According to PBE, wurtzite CdSe (P6_3mc, no. 186) has a bulk modulus B0 of 45 GPa. Measurements on it find a bulk modulus of 53 GPa. At the CHGNet 0.3.0 (machine-learned potential) level, orthorhombic GaNbO2Se2 (Cmmm, no. 65) shows a bulk modulus B0 of 83 GPa. According to PET-OMat-S (machine-learned potential), GaAlAsSb (P3m1) has a bulk modulus B0 of 54 GPa. At the GFN1-xTB (tight binding) level, InGa5P6 (R3) shows a bulk modulus B0 of 71 GPa. At the PET-OMAD-S (machine-learned potential) level, Sc3GaAl2N6 (Cm) shows a bulk modulus B0 of 159 GPa. At the PBE level, cubic VN (Fm-3m, no. 225) shows a bulk modulus B0 of 314 GPa. As measured, VN (B1, Fm-3m) has a bulk modulus of 268 GPa (film on MgO substrate, may not reflect bulk value). According to PET-MAD-S 1.6 (machine-learned potential), hexagonal BaAlSn (P-6m2, no. 187) (on the lattice of BaAlGe) has a bulk modulus B0 of 72 GPa. At the rVV10 level, hexagonal FeNbS4 (P-6m2, no. 187) shows a bulk modulus B0 of 51 GPa. According to PBE, hexagonal GaTaC2 (P6_3mc, no. 186) has a bulk modulus B0 of 156 GPa. At the PET-OMAD-S (machine-learned potential) level, rhombohedral Hf3Nb2CN4 (R-3m, no. 166) shows a bulk modulus B0 of 259 GPa. According to PBEsol, hexagonal TaN (P6_3mc, no. 186) has a bulk modulus B0 of 266 GPa. In the lab, TaN (phase not stated) shows a bulk modulus of 288 GPa. At the PET-OMat-S (machine-learned potential) level, hexagonal InC6 (P6/mmm, no. 191) shows a bulk modulus B0 of 95 GPa. According to PET-OMAD-S (machine-learned potential), cubic Ti3Hg (Pm-3m, no. 221) has a bulk modulus B0 of 120 GPa. According to GFN1-xTB (tight binding), Nb (Im-3m) has a bulk modulus B0 of 101 GPa. In experiments on Nb (Im-3m), the bulk modulus is 169 GPa (bcc). At the r²SCAN level, Ti4CN3 (Pm-3m) shows a bulk modulus B0 of 288 GPa. According to AM05, B1 YSb (on the lattice of YBi) has a bulk modulus B0 of 52 GPa. When YSb (Fm-3m) is measured, the bulk modulus is 58 GPa (synchrotron powder X-ray diffraction under pressure). According to PET-OMat-S (machine-learned potential), orthorhombic YScIn2N4 (Fmmm, no. 69) has a bulk modulus B0 of 160 GPa. According to LDA, ZrSe2 (P-3m1) has a bulk modulus B0 of 36 GPa. At the PBE level, tetragonal CaSrGe2O6 (P4/mmm, no. 123) shows a bulk modulus B0 of 161 GPa. According to PET-OMAD-S (machine-learned potential), rhombohedral Na2HfMoO6 (R3, no. 146) has a bulk modulus B0 of 123 GPa. According to r²SCAN, rock-salt SnS (Fm-3m, no. 225) has a bulk modulus B0 of 60 GPa. As measured, SnS (alpha) has a bulk modulus of 36.6 GPa. At the vdW-DF-C09 level, trigonal In2O3 (P-3m1, no. 164) shows a bulk modulus B0 of 154 GPa. In experiments on In2O3 (Ia-3), the bulk modulus is 194 GPa (powder, XRD equation of state). According to MACE-MPA-0 (machine-learned potential), tetragonal In2CO (P4/mmm, no. 123) has a bulk modulus B0 of 134 GPa. At the SevenNet-0 (machine-learned potential) level, rhombohedral Na2Li2TeSe (R3m, no. 160) shows a bulk modulus B0 of 22 GPa. At the PET-MAD-S 1.6 (machine-learned potential) level, AlGa2P2As (Imm2) shows a bulk modulus B0 of 73 GPa. According to optB88-vdW, orthorhombic GeS (Pnma) has a bulk modulus B0 of 31 GPa. As measured, GeS (Pnma) has a bulk modulus of 40.7 GPa (alpha-SnS type). According to PET-OMat-S (machine-learned potential), ScBi2FeO6 (R3) has a bulk modulus B0 of 103 GPa. At the PBEsol level, cubic Ga4SbAs3 (P-43m, no. 215) (on the lattice of In4SbAs3) shows a bulk modulus B0 of 19 GPa. At the SevenNet-0 (machine-learned potential) level, rhombohedral Ga2Al3As4Bi (R3m, no. 160) shows a bulk modulus B0 of 56 GPa. At the PBEsol level, tetragonal TlAlTe2 (I4/mcm, no. 140) shows a bulk modulus B0 of 29 GPa. At the r²SCAN level, orthorhombic RuAsSb (Pmn2_1, no. 31) shows a bulk modulus B0 of 143 GPa. According to PET-OMat-S (machine-learned potential), tetragonal CuAlSiSe4 (I-4, no. 82) has a bulk modulus B0 of 41 GPa.